DFT results

Q: What does DFT (LDA) give for cubic AgCu2Sb [F-43m, No. 216] (at a pressure of 2 GPa)?
A: The DOS within ~0.2 eV of EF is 0.330 states/eV per atom and the average Fermi velocity is 6.303 10⁵ m/s.

Experiment gives MgS (Fm-3m) at ambient pressure a highest zone-centre phonon of 240 cm⁻¹ (infrared spectroscopy).
Q: What does DFT-PBEsol give for MgS [P63mc] (at 1.5 GPa) (remark: without LO-TO splitting)?
A: The highest-frequency Γ mode without LO–TO splitting is 427 cm-1.

Task: estimate the MACE-MPA-0 (machine-learned potential) result for tetragonal Al3Au3Ni2 [P4mm, No. 99].
Answer: min. optical phonon freq. at Γ (imag. as negative) 49.68 cm-1

Q: What does PET-MAD-S 1.6 (machine-learned potential) give for W3Mo2Si10 [Fmmm]?
A: The bulk elastic modulus is 198 GPa.

Task: estimate the PET-OMat-S (machine-learned potential) result for tetragonal Al2CoTi [P4/mmm, No. 123].
Answer: C44 101.2 GPa and νH 0.288

Task: estimate the DFT-PBE result for tetragonal Bi2Ca4O [I4/mmm, No. 139].
Answer: calculated band gap 0.76 eV

Task: estimate the DFT (r2SCAN) result for tetragonal C2TaZr [P4/mmm, No. 123].
Answer: bulk elastic modulus 282 GPa

Q: What does DFT-PBE give for tetragonal CdS2Zn [P-4m2, No. 115]?
A: The harmonic mean of the directional hole effective masses is 0.318 m₀.

Task: estimate the DFT (r2SCAN) result for rhombohedral CSi2Sn2 [R3m, No. 160].
Answer: V/N 21.6 A^3/atom

Task: estimate the DFT (r2SCAN) result for rhombohedral AlO6Sc3 [R3, No. 146].
Answer: conduction-band effective mass 2.54 m₀

Task: estimate the DFT-PBE result for monoclinic HfO6Sr2Zr [C2/m, No. 12].
Answer: calculated minimum direct energy gap 3.880 eV

When unstrained In2Se4Zn (thiogallate, I-4) is measured, the smallest direct gap is 1.82 eV (300 K, optical).
Task: estimate the PBE+D3(BJ) result for defect chalcopyrite In2Se4Zn (-1% biaxial strain parallel to (001)).
Answer: calculated minimum direct energy gap 1.001 eV

Task: estimate the DFT-PBEsol result for orthorhombic CuF4Sb [Cmmm, No. 65] (at a pressure of 8 GPa) (remark: doubtful).
Answer: lattice parameter a 6.470 angstrom

Q: What does WC give for an isolated sheet of GeTe (biaxial in-plane strain ε = +1%)?
A: The electron affinity is 3.50 eV.

Q: What does AM05 give for rhombohedral AsAuClSb [R3m, No. 160]?
A: The V/N is 23.8 A^3/atom.

Q: What does SCAN give for tetragonal Al2As3Ga2P [P-4m2, No. 115]?
A: The V/N is 22.2 A^3/atom.

Task: estimate the DFT (r2SCAN) result for In3GaAlAs5 [R3m] (on the lattice of In3GaAlP5).
Answer: nearest-neighbor distance averaged over all atoms 2.442 angstrom and average of the 4 shortest interatomic distances from the As site 2.483 angstrom

Task: estimate the DFT (r2SCAN) result for CrTiCN [Pmmm] (+4.5% shear strain between [010] and [001]).
Answer: DOS within ~0.4 eV of EF 0.073 states/eV per atom and largest on-site spin moment 2.531 μB

Task: estimate the DFT-PBEsol result for monoclinic HfO8Ti3 [P2, No. 3].
Answer: calculated band gap 2.75 eV

Task: estimate the DFT-PBE result for rhombohedral SSeSn2 [R-3m, No. 166].
Answer: V/N 26.4 A^3/atom

Experimentally, MgPd (Pm-3m) has a = 3.16 Å (diffraction).
Q: What does DFT-PBE give for B2 MgPd?
A: The crystallographic density Dx is 6.700 g cm⁻³, the nearest-neighbor distance averaged over all atoms is 2.761 angstrom, the lattice parameter a is 3.188 angstrom and the average of the 8 shortest interatomic distances from the Pd site is 2.761 angstrom.

Q: What does MS2 give for orthorhombic Ge2NbSi2Ti [F222, No. 22]?
A: The calculated band gap is 0.00 eV.

In experiments on GeO2 (P42/mnm), the formation enthalpy is -580.1 kJ/mol (298.15 K).
Task: estimate the DFT-PBE result for tetragonal GeO2 (remark: doubtful: it includes the strain energy of another functional's geometry).
Answer: E_f -1.59 eV atom⁻¹

Experiment gives unstrained EuGe2Ni2 (CeGa2Al2 (BaAl4) type, I4/mmm) a = 4.14, c = 10.1 Å (X-ray diffraction).
Q: What does DFT-PBE give for tetragonal EuGe2Ni2 [I4/mmm, No. 139] (-1% [110] uniaxial strain)?
A: The lattice parameter a is 4.121 angstrom, the lattice parameter c is 10.10 angstrom, the crystallographic density Dx is 8.033 g cm⁻³, the nearest-neighbor distance averaged over all atoms is 2.538 angstrom, the shortest Eu–X distance (X in the first shell) is 3.191 angstrom and the first-shell Eu bond distance (max.) is 3.258 angstrom.

Q: What does DFT-PBE give for hexagonal MnNdSi3 [P6_3/mmc, No. 194]?
A: The V/N is 16.7 A^3/atom.

Q: What does DFT-PBE give for an isolated sheet of NbReS4?
A: The ionisation energy is 5.73 eV.

Task: estimate the DFT-PBE result for hexagonal CuNi [P-6m2, No. 187] (-2% biaxial strain parallel to (0001)) (remark: doubtful).
Answer: DOS within ~0.2 eV of EF 1.185 states/eV per atom

Task: estimate the PET-OMAD-S (machine-learned potential) result for trigonal MoN3TiV [P3m1, No. 156].
Answer: E_f -1.15 eV atom⁻¹

Q: What does r2SCAN+SOC give for trigonal CsLi3S2 [P-3m1, No. 164] ((0001) plane strained biaxially by +2%, remaining dimensions unchanged)?
A: The harmonic mean of the directional hole effective masses is 3.016 m₀.

Task: estimate the DFT-PBEsol result for orthorhombic MnNi2Pt [Pmmm, No. 47] (remark: not the ground state; doubtful).
Answer: nearest-neighbor distance averaged over all atoms 2.517 angstrom, b lattice parameter 3.506 angstrom and lattice parameter c 5.216 angstrom

Q: What does hybrid DFT (HSE06) give for orthorhombic Li3Se2TaTe2 [Cmm2, No. 35]?
A: The calculated band gap is 2.77 eV.

Task: estimate the DFT-PBE result for monoclinic Ge [C2/m, No. 12] (remark: doubtful: it includes the strain energy of another functional's geometry).
Answer: E − E(diamond structure) 298.5 meV/atom